[PBE] Co₂BaAsPO₈ (R3): total magnetic moment per atom = 0.46 Bohr magnetons per atom
[r2SCAN] NbWMoSi6 (Fmm2): formation energy per atom = -0.39 eV per atom
[HSE06@PBE] diamond (C), (111) biaxial strain, ε = +0.5%: calculated E_gap = 5.23 eV; vs experimental value: unstrained C (diamond, Fd-3m): band gap 5.48 eV (CVD)
[PBEsol] BaH2 (Pnma): volume per atom = 17.6 Å^3/atom; vs experimental value: volume 18.54 Å³/atom (diffraction)
[PBEsol] NiFeB₂ (Pmc2₁), under biaxial strain of +2.25% in the (001) plane, other dimensions fixed (remark: doubtful): density of states within about 0.2 eV of the Fermi energy = 0.207 states/eV per atom
[LDA] ScAlN2 (P3m1), +1.2% uniaxial strain along [11-20]: relative permittivity εr (electronic contribution, averaged over directions) = 5.950
[PBE] GaInCu₂S₄ (I4̄): theoretical density = 4.456 g/cc, mean nearest-neighbour (NN) spacing = 2.345 angstrom, cell parameter a = 5.471 angstrom, cell parameter along the c axis = 10.95 angstrom, mean distance between the sulfur site and the 4 closest atoms = 2.372 angstrom
[PBE] WZrC₂ (P6̄m2), (0001) biaxial strain, ε = -1%: volume per atom = 11.5 Å^3/atom
[PBEsol] Ti₂ZrBa₃O₉ (P4mm), (001) biaxial strain, ε = +1%: volume per atom = 13.4 Å^3/atom
[PBEsol] HfGeO₄ (I4̄m2): bulk modulus K = 188 GPa; vs experimental value: HfGeO4 (I41/a): bulk modulus 242 GPa (high-pressure angle-dispersive powder X-ray diffraction)
[PBEsol] TiFe₂PbO₆ (R3), (0001) biaxial strain, ε = +1%: volume per atom = 11.4 Å^3/atom
[PBE] CaCuO2 (P4/mmm): formation energy per atom = -1.77 eV per atom
[vdW-DF-C09] PbCdO₂ (P4mm) (remark: doubtful): harmonic average of the effective mass of holes over crystal directions = 0.514 m_0
[PBEsol] Ag₅Ba (P6/mmm): theoretical density = 8.143 g/cc, mean nearest-neighbour (NN) spacing = 2.880 angstrom, cell parameter a = 4.643 angstrom, cell parameter along the c axis = 7.391 angstrom, average distance from the Ag site to its first coordination shell = 2.887 angstrom; vs experimental value: a = 5.803, c = 4.612 Å (diffraction)
[PBEsol+D3] ordered Mg₀.₅Zn₀.₅Cl₂ (C2/m), under biaxial strain of +1.6% in the (100) plane, other dimensions fixed: E_strain = 3.568 meV/atom, average of the two in-plane principal stresses (tension taken as positive) = 1.613 GPa
[LDA] anatase HfO2 (I41/amd), -1% biaxial strain in the (001) plane: calculated min. direct gap = 4.599 eV; vs experimental value: unstrained HfO2 (monoclinic, P21/c): smallest direct gap 5.61 eV (powder, 300 K, diffuse reflectance)
[PBEsol] ordered Hf₀.₇₅Zr₀.₂₅O₂ (P4̄m2), (100) biaxial strain, ε = -1.6%: E_strain = 5.835 meV/atom, average of the two in-plane principal stresses (tension taken as positive) = -5.372 GPa
[r2SCAN] NbSiAs (P4/nmm): bulk modulus K = 160 GPa
[PBE+D3] GaP: harmonic average of the effective mass of holes over crystal directions = 0.207 m_0; vs experimental value: hole mass 0.5 m_e (298 K)
[PBE+D3(BJ)] Ga₆Te₃Se₂S, two-dimensional structure (remark: doubtful): electron affinity χ = 4.24 eV
[PBE+U] BaEu2Zr2S7 (I4/mmm): calculated E_CBM − E_VBM over the mesh k-points only (may exceed the true Eg, taken as 0 if below 0.1 eV) = 0.27 eV
[MACE-MPA-0 (machine-learned potential)] InCuSe₂ (R3m), under biaxial strain of -2.25% in the (101̄0) plane, other dimensions fixed: E_strain = 9.282 meV/atom, average of the two in-plane principal stresses (tension taken as positive) = -2.766 GPa
[HSE06] zinc-blende CuCl: calculated E_gap = 2.34 eV; vs experimental value: band gap 3.4 eV
[PBE] AlInO₃ (Cm): effective mass of electrons = 0.26 m_0
[PBE+SOC] CuCdSe2 (R3m), on the lattice of CuZnSe2: density of states within about 0.2 eV of the Fermi energy = 0.495 states/eV per atom, Fermi-surface average of vF = 4.549 10⁵ m/s
[PBEsol] VTiBe₄ (F4̄3m), under biaxial strain of +2.4% in the (110) plane, other dimensions fixed: mean nearest-neighbour (NN) spacing = 2.359 angstrom, shortest V nearest-neighbour distance = 2.616 angstrom, longest V–neighbour distance in the first coordination sphere = 2.789 angstrom
[HSE06@PBE] ordered WSe₀.₅S₁.₅, two-dimensional structure: calculated E_gap = 2.41 eV
[HSEsol] FeRbCl₃ (P6₃/mmc), under biaxial strain of +2% in the (0001) plane, other dimensions fixed: largest atomic spin magnetic moment = 3.640 μB; vs experimental value: unstrained FeRbCl3 (P63/mmc): ordered moment 2 μB (for Fe, 1.6 K, neutron powder diffraction)
[PBEsol] ordered Hf₀.₈Zr₀.₂N (I4/m), (001) biaxial strain, ε = +0.8%: density of states within about 0.2 eV of the Fermi energy = 0.309 states/eV per atom, E_strain = 3.030 meV/atom, average of the two in-plane principal stresses (tension taken as positive) = 5.373 GPa
[HSE06@PBE] As2Se3, sheet: electron affinity χ = 4.53 eV
[AM05] Bi2RuFeO6 (C2/m): density of states within about 0.2 eV of the Fermi energy = 0.598 states/eV per atom, spin polarisation in the vicinity of the Fermi level = -33.13 %, largest atomic spin magnetic moment = 3.195 μB
[PBE] BiAlAg₆ (Pmm2): formation energy per atom = 0.01 eV per atom